Simulation summary

| Crystal | Symmetry | Case | observed | Theory | Remark | Result |
|---|---|---|---|---|---|---|
| LuScSb | I4/mmm | - | - | GGA-PBEsol | - | electronic density of states near the Fermi level (within about 0.2 eV) 1.251 states/eV per atom; Voigt–Reuss–Hill shear modulus 41.45 GPa; VRH-averaged elastic modulus E 105.4 GPa; c11 110.3 GPa; c12 55.23 GPa; c13 52.90 GPa |
| orthorhombic F5I | Cmc2_1, #36 | ε_biax = +3% in the (001) plane | unstrained F5I (C2/c): volume 15.91 Å³/atom (diffraction) | PET-OMat-S+D3(BJ) (machine-learned potential) | - | average volume per atom 18 Å^3/atom |
| ZrMo3S2Te6 | P3m1 | on the lattice of TiMo3S2Te6 | - | rev-vdW-DF2 | - | electronic density of states near the Fermi level (within about 0.4 eV) 0.431 states/eV per atom |
| tetragonal CCo2MgRh | P4/mmm, #123 | - | - | DFT-LDA | doubtful: it includes the strain energy of another functional's geometry | formation energy per atom -0.2 eV atom⁻¹ |